Calculated properties

compound, symmetry, case, measured, method, remark, result
Janus PtSSe, P3m1, -, -, PBE, doubtful, average DOS within approximately ±0.4 eV of the Fermi level 0.193 states/eV per atom
Al2NP, R-3m, "(10-10) facet, film thickness 4.6 Å", -, PBE, -, workfunction 4.9 eV
GaInCdSe4, I-4, "Zn at the Ga position (ZnGa), site fraction 1/5", -, PBE, -, calculated widest gap in the density of states around E_F 1.097 eV; calculated occupied-unoccupied gap 0.000 eV
Ru5CoLu2B4, Cmmm, -, -, PBE, -, average DOS within approximately ±0.4 eV of the Fermi level 0.642 states/eV per atom
AlInO3, P63/mmc, "(10-10) facet, film thickness 5.6 Å", -, PBEsol, -, EA 4.5 eV
AlSb, -, "(110) facet, film thickness 13.1 Å", -, r²SCAN, doubtful: it includes the strain energy of another functional's geometry, E_surf 0.7 J m⁻²
SnGeS2Se2, Cm, "isolated sheet, 2-layer", -, revPBE+D3(BJ), -, calculated minimum direct band gap 0.423 eV
tetragonal LaC2, -, "(110) facet, film thickness 16.5 Å", -, optB88-vdW, -, workfunction 2.4 eV
SnTiS4, P2/m, "isolated sheet, 1-layer slab", -, PBE+D3(BJ), -, energy of cleavage 0.4 J m⁻²
Nb4Ag2O11, R3c, "Cl at the O position (ClO) (site 5 of 5), site fraction 1/22", -, r2SCAN+rVV10, -, net spin magnetisation per cell 1 μB; highest spin magnetic moment among all atomic sites 0.238 μB
Ni, -, -, saturation moment per atom = 0.6 μB (bulk), PBE, -, net spin moment 0.6 μ_B/atom
SnTiCd2O6, R3, -, -, PBEsol, -, calculated bandgap 2.2 eV
ScSi2NbO8, I-4m2, "neutral Si vacancy (VSi) (site 2 of 2), 36-atom cell, μ_i = μ_i(pure element)", -, PET-OMat-S (machine-learned potential), -, E_form 11.3 eV
MoW3Si8, Cmmm, "(010) facet, film thickness 3.9 Å", -, PBE, -, average DOS within approximately ±0.2 eV of the Fermi level 1.124 states/eV per atom
TaTe2, P63/mmc, "Se at the Te position (SeTe), site fraction 1/16", -, SevenNet-0 (machine-learned potential), doubtful: it includes the strain energy of another functional's geometry, ΔE_sub -0.7 eV
GaInSe2, P63mc, "Hg at the Ga position (HgGa), doped at 1 in 8, biaxially strained by -1.5% in the (0001) plane", -, LDA, doubtful, net spin magnetisation per cell 0.000 μB; highest spin magnetic moment among all atomic sites 0.000 μB
InS, P63/mmc, "sheet, 2 layers", -, HSE06@PBE, -, ionization energy 6.6 eV
α-cristobalite SiO2, -, "(100) facet, film thickness 7.6 Å", "SiO2 (amorphous): mean surface energy = 0.26 J/m² (296 K, total surface energy, anhydrous, heat of solution)", LAK, doubtful: it includes the strain energy of another functional's geometry, E_surf 0.6 J m⁻²
RhLiRb2Cl6, P-3m1, "(10-10) facet, film thickness 11.9 Å", -, PBEsol, -, ionization energy 5.2 eV
MoW3S8, Imm2, "V substituting for W (site 1 of 2), 1 in 6", -, PBE+D3(BJ), -, ΔE_sub -0.1 eV
CdLi2Cl4, Fd-3m, -, -, SevenNet-l3i5 (machine-learned potential), -, heat of formation -1.5 eV/atom
Ge18SnC5, P31m, -, -, SevenNet-l3i5 (machine-learned potential), doubtful: it relaxed to a cell whose proportions differ from the given one's by over 8%, atomic volume 19 Å^3/atom
Zn2SSe, R3m, "(11-20) facet, film thickness 7.8 Å", -, HSE06@PBE, -, ionization energy 6.6 eV
LiSbSe2, Cm, -, -, PBE, -, calculated minimum direct band gap 0.191 eV
BiSbTe3, -, "isolated sheet, +3% in-plane biaxial strain", -, HSE06, doubtful, EA 4.7 eV
Zn6S4TeSe, R3, "Ag at the Zn position (AgZn) (next to 3 S and 1 Te), site fraction 1/12", -, PBEsol, -, ΔE_sub 1.9 eV
InP, -, -, volume = 25.41 Å³/atom (diffraction), PBE, -, atomic volume 26 Å^3/atom
cubic SrF2, Fm-3m, "(311) facet, film thickness 13.9 Å", "SrF2 (Fm-3m): ionisation energy = 10.96 eV (printed as work function, counted from valence band top)", PBEsol, doubtful: the cell's symmetry or starting geometry may have kept it from a lower structure, ionization energy 6.8 eV
MnP-type PtSi, -, "(010) facet, film thickness 5.4 Å", -, LDA, doubtful: it includes the strain energy of another functional's geometry, E_surf 1.9 J m⁻²
GeSiO4, P21, "(001) facet, film thickness 7.0 Å", -, HSE06@PBE, -, ionization energy 9.5 eV
Ge5S2Te3, Cm, -, -, PBEsol, -, average electron effective mass 0.17 m_e
NbMo, Cmmm, "(010) surface, 9.1 Å film", -, r²SCAN, -, E_surf 2.6 J m⁻²